With PBEsol+D3, we obtain for Sr2CaSbBrCl2 (space group #123) a volume per atom of 33 A^3/atom.
With AM05, we obtain for Ca2GeO4 (space group Pbam) a volume per atom of 12 A^3/atom. Experiment gives Ca2GeO4 (Pnma) a volume of 14.46 Å³/atom (295 K, diffraction).
Calculations on LaAuAl (space group Imm2) with DFT-r2SCAN yield a volume per atom of 24 A^3/atom.
Calculations on AlB2-type ScZn2 with r2SCAN-L yield a volume per atom of 17 A^3/atom.
With PET-OMat-S+D3(BJ) (machine-learned potential), we obtain for MgCdZn4S6 (space group Pmm2) a volume per atom of 21 A^3/atom.
Calculations on ordered AlAs0.5Sb0.5 (space group #156) (at 2 GPa) with DFT-r2SCAN yield a volume per atom of 25 A^3/atom.
Calculations on BaMgO2 (space group #152) with rigid-ion Morse (force field) yield a volume per atom of 17 A^3/atom.
With TM, we obtain for TaHfMoP3 (space group #146) a volume per atom of 16 A^3/atom.